Calculated properties

FeGeSi (space group Ima2), +3.6% shear strain between [001] and [100] / PBE / density of states N(E) averaged over approximately E$_F$ ± 0.2 eV 0.440 states/eV per atom / spin polarisation in the vicinity of the Fermi level -25.91 % / largest local magnetic moment (spin contribution) 1.132 Bohr magnetons / strain energy per atom 3.733 meV/atom / stress in shear 2.516 GPa
AlLa (space group Pm$\bar{3}$m) / WC / density of states N(E) averaged over approximately E$_F$ ± 0.2 eV 0.435 states/eV per atom / average Fermi velocity 4.278 10⁵ m/s
ZrGa$_3$ (space group I4/mmm) / r2SCAN / density of states N(E) averaged over approximately E$_F$ ± 0.2 eV 0.258 states/eV per atom / average Fermi velocity 7.951 10⁵ m/s
B1 NbC / PBE / density of states N(E) averaged over approximately E$_F$ ± 0.2 eV 0.372 states/eV per atom / average Fermi velocity 8.009 10⁵ m/s
IrNi$_2$Si$_6$ (space group Immm), lattice fixed to that of CoNi$_2$Si$_6$ / PBEsol / density of states N(E) averaged over approximately E$_F$ ± 0.2 eV 0.146 states/eV per atom
TaWS$_4$ (space group P$\bar{6}$m2), biaxially strained by +1% in the (0001) plane / r2SCAN / density of states N(E) averaged over approximately E$_F$ ± 0.2 eV 0.379 states/eV per atom
AgGaSeTe (space group P3m1), lattice fixed to that of InGaSeTe / PBEsol+D3(BJ) / density of states N(E) averaged over approximately E$_F$ ± 0.2 eV 0.678 states/eV per atom
V$_6$FeAu (space group Pm$\bar{3}$) / PBEsol / density of states N(E) averaged over approximately E$_F$ ± 0.2 eV 0.990 states/eV per atom
NiRh2Al5 (space group Pmm2) / r2SCAN / density of states N(E) averaged over approximately E$_F$ ± 0.2 eV 0.374 states/eV per atom
211 MAX phase Nb$_2$AlC, biaxially strained by +1.5% in the (0001) plane / PBEsol / density of states N(E) averaged over approximately E$_F$ ± 0.2 eV 0.416 states/eV per atom
PbGe$_7$ (space group P3m1) / GFN1-xTB (tight binding) / density of states N(E) averaged over approximately E$_F$ ± 0.2 eV 0.112 states/eV per atom
Pb2FeTaO6 (space group P4/mmm), +2% biaxial strain in the (100) plane / PBE / density of states N(E) averaged over approximately E$_F$ ± 0.2 eV 0.257 states/eV per atom / spin polarisation in the vicinity of the Fermi level -56.34 % / largest local magnetic moment (spin contribution) 3.580 Bohr magnetons / strain energy per atom 8.068 meV/atom / average in-plane stress (tensile positive) 5.053 GPa; vs experiment: unstrained Pb2FeTaO6 (alloy, R3m): ordered moment = 3.08 μB (for Fe, 10 K, neutron powder diffraction)